{"formula": "A-type Pr2O3", "sg": "P-3m1", "xc": "HSE06 hybrid DFT", "average volume per atom [Å3/atom]": 15.9, "lab value": "Pr2O3 (P321): volume 15.40 Å³/atom (diffraction)"}
{"formula": "chalcopyrite ZnGeAs2", "sg": "I-42d", "xc": "r2SCAN meta-GGA", "single-crystal elastic constant C33 [GPa]": 110, "single-crystal elastic constant C44 [GPa]": 57.1, "single-crystal elastic constant C66 [GPa]": 55.9}
{"formula": "EuTiO3", "sg": "Pm-3m", "xc": "optB86b-vdW", "isotropic shear modulus [GPa]": 107, "polycrystalline Young's modulus E [GPa]": 269, "Poisson's ratio (polycrystalline average)": 0.262, "single-crystal elastic constant C11 [GPa]": 354, "single-crystal elastic constant C12 [GPa]": 106, "single-crystal elastic constant C13 [GPa]": 106, "lab value": "Young's modulus 280 GPa (from the resonant ultrasound elastic moduli of Li et al.), C11 307.2 GPa (cubic perovskite, single crystal, 288 K, resonant ultrasound spectroscopy), C12 107.1 GPa (at 288 K, by resonant ultrasound spectroscopy, on a single crystal)"}
{"formula": "brucite (Mg(OH)2)", "xc": "r²SCAN+D3", "formation energy [eV atom⁻¹]": -1.90, "lab value": "formation enthalpy -924.66 kJ/mol (298 K)"}